[PET-OMat-S (machine-learned potential)] Ba1 Pb2 S3 in Immm: lowest optical phonon at the zone centre (negative if imaginary) = -59.98 cm⁻¹
[DFT-r2SCAN] Mg3 Ti4 in P6/mmm, cell parameters taken from Ti4Al3: lowest optical phonon at the zone centre (negative if imaginary) = 95.05 cm⁻¹
[DFT-PBEsol] Cu2Al in Cmmm: lowest optical phonon at the zone centre (negative if imaginary) = 110.4 cm⁻¹
[PET-MAD-S 1.6 (machine-learned potential)] C1 N1 Nb2 Ta2 in P3m1, (0001)-plane biaxial strain: +1%: lowest optical phonon at the zone centre (negative if imaginary) = 46.40 cm⁻¹
[DFT-r2SCAN] C1 Fe2 Ga2 Y1 in P4/mmm, (001)-plane biaxial strain: +3%, cell clamped out of plane: lowest optical phonon at the zone centre (negative if imaginary) = 123.6 cm⁻¹
[PET-MAD-S 1.6 (machine-learned potential)] Y2SbTe in R-3m: lowest optical phonon at the zone centre (negative if imaginary) = 104.4 cm⁻¹
[PET-MAD-S 1.6 (machine-learned potential)] hexagonal ZrO in P-62m, +1.6% uniaxial strain along [1-100], other dimensions held: lowest optical phonon at the zone centre (negative if imaginary) = 195.9 cm⁻¹
[DFT-PBEsol] Mo1 Si2 Zr3 in Cmmm: lowest optical phonon at the zone centre (negative if imaginary) = 128.5 cm⁻¹
[MACE-MPA-0 (machine-learned potential)] Eu2Mg2SiGe in Pmc21: lowest optical phonon at the zone centre (negative if imaginary) = 65.36 cm⁻¹
[DFT-PBEsol] scheelite-type HfSiO4 in I41/a: lowest optical phonon at the zone centre (negative if imaginary) = 148.6 cm⁻¹, mean lattice thermal conductivity at 300 K = 14.67 W/(m K), lattice thermal conductivity across the c axis at 300 K = 16.40 W/(m K), lattice thermal conductivity along the c axis at 300 K = 11.22 W/(m K), mean lattice thermal conductivity at 300 K with a single isotope of each element = 14.75 W/(m K); vs observed: HfSiO4 (I41/amd): thermal conductivity 11 W/(m K) (polycrystal, 295 K), thermal conductivity 13.3 W/(m K) (polycrystal, 97.6% dense, 303 K, laser flash and hot disk)
[DFT-HSE06] CaNi2SiAs in I4mm: lowest optical phonon at the zone centre (negative if imaginary) = 98.28 cm⁻¹
[PET-OMat-S (machine-learned potential)] HfFeIrIn in F-43m: lowest optical phonon at the zone centre (negative if imaginary) = 149.1 cm⁻¹